Computed values

## MnCoGe (Pnma)
PET-OMat-S (machine-learned potential) results
volume: 12.9 Å³ per atom

## CuGe4 (P3_121, #152)
DFT-PBEsol results
volume: 17.4 Å³ per atom

## tetragonal BaTiO3 (P4mm, #99)
hybrid DFT (HSE06) results
volume: 12.9 Å³ per atom
measured: volume = 12.86 Å³/atom (diffraction)

## CdAl4Sb4S (R3m, #160)
SevenNet-0 (machine-learned potential) results
volume: 29.4 Å³ per atom

## K4Au4SeS7 (Imm2, #44)
MACE-MPA-0 (machine-learned potential) results
volume: 27.3 Å³ per atom

## Sc4RhAg3 (P4/mmm, #123)
DFT-PBEsol results
volume: 18.5 Å³ per atom

## Au3InSb (P3m1, #156)
SevenNet-l3i5 (machine-learned potential) results
volume: 22.8 Å³ per atom

## TaAuAg (P4/nmm)
DFT-PBEsol results
volume: 17.0 Å³ per atom

## SrMg3ZnO5 (Cm, #8)
DFT (r2SCAN) results
volume: 11.3 Å³ per atom

## Mo3WO8F8 (Imm2)
r2SCAN+rVV10 results
volume: 12.4 Å³ per atom

## Sc2AlN3 (C2/m, #12)
DFT-PBEsol results
volume: 10.2 Å³ per atom

## PbTaNbV2O11 (R3m, #160)
hybrid DFT (HSE06) results
volume: 15.4 Å³ per atom